Computed values

1. Ca₆Sb₃Br₂Cl (P31m): PET-OMAD-S (machine-learned potential) (remark: without LO-TO splitting) maximum zone-center phonon frequency (no LO-TO splitting) 223 1/cm
2. PdPtGe₂ (P4mm), started as Pmm2: MACE-MPA-0 (machine-learned potential) atomic volume 16.0 A^3/atom
3. MgCoO2 (P3m1): DFT-LDA (remark: not the ground state) maximum local spin moment 2.223 Bohr magnetons
4. orthorhombic LaScO3 (Pnma): MACE-MPA-0 (machine-learned potential) (remark: without LO-TO splitting) maximum zone-center phonon frequency (no LO-TO splitting) 623 1/cm
5. Ru, -2.4% biaxial strain in the (11-20) plane: r2SCAN meta-GGA calculated E_gap 0.00 eV [experimental value: unstrained Ru (P63/mmc): band gap = 0 eV (a metal, no gap)]
6. GeSi3 (Pmm2): DFT-LDA hole conductivity effective mass (directional harmonic mean) 0.180 m₀
7. CuInW₂O₈ (P2), -1% uniaxial strain along [001]: PET-OMAD-S+D3(BJ) (machine-learned potential) atomic volume 11.3 A^3/atom [experimental value: unstrained CuInW2O8 (C2/c): volume = 11.68 Å³/atom (diffraction)]
8. NbTiSi4 (Amm2), on the lattice of HfTiSi4: DFT (PBEsol) DOS within ~0.2 eV of EF 0.460 states/eV per atom
9. Sc2In3B3N8 (Pm): DFT (PBEsol) mass per unit volume 5.366 g/cm^3, average nearest-neighbor distance 1.787 Å, lattice parameter a 5.745 Å, unit-cell parameter b 3.155 Å, lattice parameter c 9.884 Å, lattice angle β of the conventional cell 90.59 degrees
10. Al6P5N (P31m): GFN1-xTB (tight binding) C44 31.02 GPa, VRH Poisson's ratio 0.285, empirical-model Hv 5.470 GPa, vL (polycrystal) 7.230 km/s, vt (polycrystal) 3.962 km/s, Debye temperature from elastic constants 485.9 K
11. Sc3GaN4 (Fmmm): DFT (PBEsol) mass per unit volume 5.014 g/cm^3, average nearest-neighbor distance 2.182 Å, lattice parameter a 6.226 Å, unit-cell parameter b 8.876 Å, lattice parameter c 12.49 Å
12. Ca₄VMn₂O₁₀ (I4/mmm): PBE+U lattice parameter a 3.835 Å, lattice parameter c 26.80 Å
13. BiSbTe₃ (R3m): r2SCAN+D4 formation energy -0.20 eV per atom
14. Mo2STe3 (P-3m1), -0.75% biaxial strain in the (0001) plane: rev-vdW-DF2 atomic volume 23.0 A^3/atom
15. RuCuGa₄ (Pmmm): r2SCAN meta-GGA (remark: doubtful: it includes the strain energy of another functional's geometry) formation energy -0.15 eV per atom
16. La2Rh2In (P4/mbm): rSCAN (remark: doubtful: it includes the strain energy of another functional's geometry) formation energy -0.79 eV per atom
17. Nb4WCN4 (P3m1): DFT (PBEsol) lattice parameter a 2.930 Å, lattice parameter c 14.24 Å, mass per unit volume 9.782 g/cm^3, average nearest-neighbor distance 2.186 Å
18. cubic La2O3 (Ia-3): DFT-LDA (remark: doubtful: it includes the strain energy of another functional's geometry) formation energy -3.75 eV per atom [experimental value: La2O3 (A-type, P-3m1): formation enthalpy = -1793.7 kJ/mol, or -3.7181 eV/atom (298 K)]
19. Fe₂AsCl, sheet, +1.6% uniaxial strain along a shortest lattice vector, other dimensions held: DFT (PBE) (remark: doubtful) E_vac − EF 5.12 eV
20. Fe₃Co₂ (Fmmm), +2.25% biaxial strain in the (001) plane, other dimensions held: EAM (force field) strain energy 14.51 meV/atom, average in-plane normal stress (+ tensile, − compressive) 8.512 GPa
21. ordered InGa₀.₅Al₀.₅O₃ (Cm), +4.5% biaxial strain in the (001) plane: DFT (PBEsol) (remark: doubtful) hole conductivity effective mass (directional harmonic mean) 2.696 m₀
22. Sc5AlN6 (C2/m), -0.8% biaxial strain in the (001) plane: DFT (PBE) atomic volume 10.9 A^3/atom
23. NbN (Fm3̄m): rVV10 DOS within ~0.2 eV of EF 0.511 states/eV per atom, mean carrier speed at the Fermi energy 7.702 10⁵ m/s
24. HfSiC₂ (P6₃mc): DFT (PBE) C13 92.36 GPa, C33 357.9 GPa, C44 9.38 GPa, VRH Poisson's ratio 0.397